| Compound | Space group | System | experimental value | Functional | Remark | ΔE_f [eV per atom] |
|---|---|---|---|---|---|---|
| trigonal Li3Ag3I5Br | P3m1 | - | - | DFT-PBEsol | - | -0.8 |
| monoclinic LiV6O15 | Cm | - | - | PBE+U | - | -2.3 |
| tetragonal NiGa4 | I4/mmm | - | - | DFT-PBE | - | -0.2 |
| GaN | P-6m2 | - | GaN (P63mc): formation enthalpy = -130 kJ/mol (a quantity whose measured values have been debated) | DFT (LDA) | - | 0.1 |
| tetragonal Fe3CoPtNi | P4mm | - | - | optB88-vdW | doubtful: it includes the strain energy of another functional's geometry | 0.0 |
| monoclinic Hf5ZrN6 | C2/m | - | - | MACE-MPA-0 (machine-learned potential) | - | -1.8 |
| hexagonal Y3Co13C2 | P6/mmm | - | - | DFT-PBE | - | -0.1 |
| monoclinic HfZrNb2O8 | P2 | - | - | TPSS | doubtful: it includes the strain energy of another functional's geometry | -2.9 |
| tetragonal Ba2NbSnO6 | P4/mmm | - | - | DFT (LDA) | - | -3.1 |
| trigonal AlBNP | P3m1 | - | - | r²SCAN+rVV10 | - | -0.4 |
| tetragonal Sr2TiSnO6 | P4/mmm | - | - | DFT-r2SCAN | doubtful: it includes the strain energy of another functional's geometry | -3.0 |
| TaNbCN | Cm | - | - | DFT-PBEsol | - | -0.8 |
| tetragonal NaFeTaO4 | P4_322 | - | - | PBE+U | - | -2.6 |
| Hf3TiO8 | P-43m | - | - | DFT-PBE | doubtful: it includes the strain energy of another functional's geometry | -3.4 |
| orthorhombic AgAuTe | Cmcm | - | - | DFT-PBEsol | - | 0.1 |
| Ag2In2Sb | Cm | - | - | DFT (LDA) | doubtful: it includes the strain energy of another functional's geometry | 0.1 |
| CdMg3S3Se | P3m1 | - | - | DFT (LDA) | doubtful: it includes the strain energy of another functional's geometry | -1.2 |
| monoclinic Sr2CdTeO6 | C2/m | - | - | DFT-PBE | doubtful: it includes the strain energy of another functional's geometry | -1.9 |
| ZnBi2SnO6 | R3 | - | - | DFT (LDA) | doubtful: it includes the strain energy of another functional's geometry | -1.8 |
| tetragonal SrSc2HfO6 | P4/mmm | - | - | DFT-PBEsol | - | -3.0 |
| monoclinic MoV3Se8 | C2/m | - | - | TPSS | doubtful: it includes the strain energy of another functional's geometry | -0.6 |
| beta-Ag3SI | - | - | - | vdW-DF2 | - | -0.3 |
| tetragonal CsAgO | I4/mmm | started as I4/m | - | PW91 | doubtful: it includes the strain energy of another functional's geometry | -0.8 |
| trigonal Ti3Hf3C4Si2 | P3m1 | - | - | DFT-PBEsol | - | -0.9 |
| monoclinic CuZnO2 | C2/m | - | - | DFT-PBEsol | - | -0.9 |
| ReSSe | R3m | - | - | PBE+D3(BJ) | - | -0.3 |
| hexagonal Pd4GeHf | P-6m2 | - | - | DFT-PBEsol | - | -0.5 |
| monoclinic SnSiGe2O8 | C2/c | - | - | DFT-PBE | - | -1.8 |
| monoclinic Na5Mn7O16 | P2/m | - | - | PBE+U | - | -1.9 |
| tetragonal BaLa2FeO5 | P4/mbm | - | - | PBE+U | - | -3.1 |
| WNi3GeSi3 | Pm | - | - | MACE-MPA-0 (machine-learned potential) | doubtful: it relaxed to a cell whose proportions differ from the given one's by over 8% | -0.3 |
| Cd4Sb2Se | P-6m2 | - | - | PET-OMAD-S (machine-learned potential) | - | 0.0 |